Computed values

chalcopyrite ZnGeP2 (space group I-42d) by r²SCAN → volume 19.9 Å³ per atom; vs experiment: volume = 20.05 Å³/atom (diffraction)
BiLiSb2 (space group P-3m1, trigonal) by r²SCAN → volume 26.8 Å³ per atom
B6O12RbTa (space group R-3, rhombohedral) by r2SCAN+rVV10 → volume 11.9 Å³ per atom
NbS2Se4Ta (space group Pm, monoclinic) by r2SCAN+rVV10 → volume 20.3 Å³ per atom
Fe3Si (space group Fm-3m) by r²SCAN → volume 11.1 Å³ per atom; vs experiment: volume = 11.34 Å³/atom (diffraction)
CuTlIn2Ga (space group P4/nmm), no spin by r²SCAN → volume 23.0 Å³ per atom
Li2BaSi (space group Pmmn) by r²SCAN → volume 24.8 Å³ per atom; vs experiment: volume = 25.00 Å³/atom (diffraction)
AlPt4Zn3 (space group I4/mmm, tetragonal) by r²SCAN → volume 14.2 Å³ per atom
TlB2N2 (space group Pmc21) by r2SCAN+rVV10 → volume 14.9 Å³ per atom
PRbRh (space group P4/nmm, tetragonal) by optB86b-vdW → volume 28.1 Å³ per atom
Br3CsSi (space group R3m, rhombohedral) by r²SCAN → volume 36.4 Å³ per atom
CLiLu (space group P-62m, hexagonal) by r²SCAN → volume 12.5 Å³ per atom
Ga2S3 (space group C2, monoclinic) by r2SCAN+rVV10 → volume 21.6 Å³ per atom; vs experiment: Ga2S3 (Cc): volume = 21.34 Å³/atom (294 K, diffraction)
Na2O3Ti (space group C2/m, monoclinic) by HSE → volume 11.1 Å³ per atom
post-perovskite CaO3Sn by r²SCAN → volume 12.2 Å³ per atom; vs experiment: CaO3Sn (Pm-3m): volume = 10.97 Å³/atom (diffraction)
CoMn2NiO6 (space group R3, rhombohedral) by r2SCAN+U → volume 9.6 Å³ per atom
CsTlTe3 (space group Imm2) by r2SCAN+rVV10 → volume 38.5 Å³ per atom
Th5Bi3Sb (space group P63/mcm) by r2SCAN+rVV10 → volume 30.2 Å³ per atom
ScMo2N (space group P4/nmm) by r²SCAN → volume 13.8 Å³ per atom
O4PmTa (space group P21/c, monoclinic) by r²SCAN → volume 13.1 Å³ per atom
D022 Al3Zr by r²SCAN → volume 17.5 Å³ per atom
Ag4HgPt4 (space group I4/mmm, tetragonal) by r²SCAN → volume 16.6 Å³ per atom
In3PS2 (space group P3m1, trigonal) by r2SCAN+rVV10 → volume 26.2 Å³ per atom
AuBaGe (space group P63/mmc, hexagonal) by r²SCAN → volume 28.2 Å³ per atom